Computed values

Experimentally, unstrained InAs (F-43m) has a = 6.058 Å (298 K) and a density of 5.67 g/cm³. According to PBEsol, zinc-blende InAs in F-43m, no. 216 (+1% uniaxial strain along [111]) has a lattice constant a of 6.099 Å, a density of 5.557 g/cm³, a mean distance to the nearest neighbour of 2.638 Å, a shortest distance from As to its first shell of neighbours of 2.638 Å, a longest distance from As to its first shell of neighbours of 2.648 Å and a mean transverse strain of -0.246 %.

At the PBE level, Ru2GeSi in P21 (+0.8% uniaxial strain along [010]) shows a lattice constant a of 4.795 Å, a lattice constant b of 4.855 Å, a lattice constant c of 4.810 Å, a density of 8.986 g/cm³, a mean distance to the nearest neighbour of 2.431 Å and a shortest distance from Ru to its first shell of neighbours of 2.416 Å.

Experimentally, CaC2 (I4/mmm) has a density of 2.22 g/cm³ (specific gravity). According to r2SCAN, rhombohedral CaC2 in R-3m, no. 166 has a lattice constant a of 3.870 Å, a lattice constant c of 11.80 Å, a density of 2.087 g/cm³, a mean distance to the nearest neighbour of 1.701 Å and a shortest distance from Ca to another atom of 2.606 Å.

At the PBE level, rhombohedral Mn2CoNiSb2 in R3m, no. 160 (+0.8% biaxial strain in the (11-20) plane) shows a lattice constant a of 4.153 Å, a lattice constant c of 20.52 Å, a density of 7.715 g/cm³, a mean distance to the nearest neighbour of 2.530 Å, a shortest distance from Ni to its first shell of neighbours of 2.540 Å and a longest distance from Ni to its first shell of neighbours of 2.589 Å.

According to r²SCAN+D3(BJ), monoclinic TaPtS4 in P2/m, no. 10 has a lattice constant a of 5.663 Å, a lattice constant b of 3.509 Å, a lattice constant c of 5.999 Å, a density of 7.025 g/cm³, a mean distance to the nearest neighbour of 2.422 Å and a β of the conventional cell of 90.29 °.

According to PBE, L10 NiPd in P4/mmm, no. 123 has a lattice constant a of 2.708 Å, a lattice constant c of 3.609 Å, a density of 10.36 g/cm³, a mean distance to the nearest neighbour of 2.631 Å, a shortest distance from Pd to its first shell of neighbours of 2.631 Å and a longest distance from Pd to its first shell of neighbours of 2.708 Å.

At the PBE level, monoclinic Ni2PAsS2 in P21, no. 4 (-2% biaxial strain in the (001) plane) shows a lattice constant a of 5.516 Å, a lattice constant b of 5.519 Å, a lattice constant c of 5.715 Å, a density of 5.485 g/cm³, a mean distance to the nearest neighbour of 2.238 Å and a shortest distance from As to its first shell of neighbours of 2.302 Å.

At the PBEsol level, rhombohedral Zr2Ti3N5 in R-3m, no. 166 (at 3 GPa) shows a lattice constant a of 3.070 Å, a lattice constant c of 37.51 Å, a density of 6.444 g/cm³, a mean distance to the nearest neighbour of 2.148 Å, a shortest distance from Ti to its first shell of neighbours of 2.126 Å and a longest distance from Ti to its first shell of neighbours of 2.128 Å.

According to r2SCAN, monoclinic Ge3Sn in P21/m, no. 11 (+0.8% biaxial strain in the (001) plane) has a lattice constant a of 6.933 Å, a lattice constant b of 4.167 Å, a lattice constant c of 7.225 Å, a density of 5.355 g/cm³, a mean distance to the nearest neighbour of 2.536 Å and a shortest distance from Sn to its first shell of neighbours of 2.591 Å.

At the r2SCAN level, orthorhombic Ta3VW2N6 in Pmm2, no. 25 shows a lattice constant a of 2.903 Å, a lattice constant b of 8.507 Å, a lattice constant c of 4.998 Å, a density of 14.06 g/cm³, a mean distance to the nearest neighbour of 2.178 Å and a shortest distance from N to its first shell of neighbours of 2.167 Å.

In experiments on LaNi2B2C (I4/mmm), a = 3.793 Å (298 K). At the PBE level, LaNi2B2C in I4/mmm shows a lattice constant a of 3.789 Å, a lattice constant c of 9.837 Å, a density of 6.817 g/cm³ and a mean distance to the nearest neighbour of 1.902 Å.

According to r2SCAN, HfZrO4 in P4/nbm has a lattice constant a of 5.096 Å, a lattice constant c of 5.071 Å, a density of 8.417 g/cm³, a mean distance to the nearest neighbour of 2.080 Å and a shortest distance from Zr to another atom of 2.058 Å.

According to PBEsol, tetragonal RuNiCuAl in P4mm, no. 99 (+2% uniaxial strain along [001]) has a lattice constant a of 2.892 Å, a lattice constant c of 5.780 Å, a density of 8.596 g/cm³, a mean distance to the nearest neighbour of 2.476 Å, a shortest distance from Ru to its first shell of neighbours of 2.549 Å and a longest distance from Ru to its first shell of neighbours of 2.912 Å.

As measured, Hg2SO4 (P2/c) has a = 6.277, b = 4.429, c = 8.36 Å (single crystal, 295 K, single-crystal X-ray diffraction, on the paper's own axes). At the r²SCAN+D3(BJ) level, Hg2SO4 in P2/c (-3% biaxial strain in the (001) plane) shows a lattice constant a of 6.147 Å, a lattice constant b of 4.262 Å, a lattice constant c of 8.718 Å, a density of 7.249 g/cm³, a mean distance to the nearest neighbour of 1.679 Å and a shortest distance from O to its first shell of neighbours of 1.455 Å.

At the PBEsol level, Zn2PI in R3m (at 1.5 GPa) shows a lattice constant a of 3.999 Å, a lattice constant c of 20.81 Å, a density of 4.990 g/cm³, a mean distance to the nearest neighbour of 2.378 Å, a shortest distance from Zn to its first shell of neighbours of 2.237 Å and a longest distance from Zn to its first shell of neighbours of 2.311 Å.

According to LDA, tetragonal Hf2ZrTiO8 in P-42m, no. 111 has a lattice constant a of 4.986 Å, a lattice constant c of 5.000 Å, a density of 8.337 g/cm³ and a mean distance to the nearest neighbour of 1.977 Å.

At the PBE level, Ta2Nb3C5 in R-3m shows a lattice constant a of 3.167 Å, a lattice constant c of 38.81 Å, a density of 10.35 g/cm³, a mean distance to the nearest neighbour of 2.233 Å, a shortest distance from Nb to its first shell of neighbours of 2.235 Å and a longest distance from Nb to its first shell of neighbours of 2.254 Å.

According to PBE+D3(BJ), monoclinic Sn5O6 in P21/c, no. 14 (-2% uniaxial strain along [001]) has a lattice constant a of 13.48 Å, a lattice constant b of 4.950 Å, a lattice constant c of 5.746 Å, a density of 5.978 g/cm³, a mean distance to the nearest neighbour of 2.089 Å and a shortest distance from Sn to its first shell of neighbours of 2.080 Å.

At the PBE level, Th2Zn17-type Nd2Fe15Si2 shows a lattice constant a of 8.403 Å and a lattice constant c of 12.61 Å.

At the PBEsol level, trigonal CdZnS2 in P3m1, no. 156 (+3% biaxial strain in the (11-20) plane) shows a lattice constant a of 4.000 Å, a lattice constant c of 26.92 Å, a density of 4.438 g/cm³, a mean distance to the nearest neighbour of 2.409 Å, a shortest distance from Zn to its first shell of neighbours of 2.350 Å and a longest distance from Zn to its first shell of neighbours of 2.433 Å.

According to r2SCAN, tetragonal Ge3Si in P-4m2, no. 115 has a lattice constant a of 3.967 Å, a lattice constant c of 5.609 Å, a density of 4.628 g/cm³ and a mean distance to the nearest neighbour of 2.420 Å.

In experiments on Re3B (Cmcm), a = 2.89, b = 9.313, c = 7.258 Å (diffraction, on the paper's own axes) and the density is 19.4 g/cm³. According to PBE, orthorhombic Re3B in Cmcm, no. 63 has a lattice constant a of 2.904 Å, a lattice constant b of 9.398 Å, a lattice constant c of 7.346 Å, a density of 18.86 g/cm³, a mean distance to the nearest neighbour of 2.236 Å and a shortest distance from Re to its first shell of neighbours of 2.223 Å.

Experimentally, Nb2O5 (C2/c) has a = 12.73 Å (crystal structure determination, on the paper's own axes) and a density of 5.29 g/cm³ (B, X-ray). According to PBE, zeta-Nb2O5 has a lattice constant a of 12.83 Å, a lattice constant b of 4.936 Å, a lattice constant c of 5.639 Å, a density of 5.091 g/cm³ and a β of the conventional cell of 103.8 °.

According to PBE, Ba2InNbO6 in P4/mmm (-1% biaxial strain in the (001) plane) has a lattice constant a of 4.128 Å, a lattice constant c of 8.591 Å, a density of 6.561 g/cm³, a mean distance to the nearest neighbour of 2.191 Å, a shortest distance from In to its first shell of neighbours of 2.064 Å and a longest distance from In to its first shell of neighbours of 2.347 Å.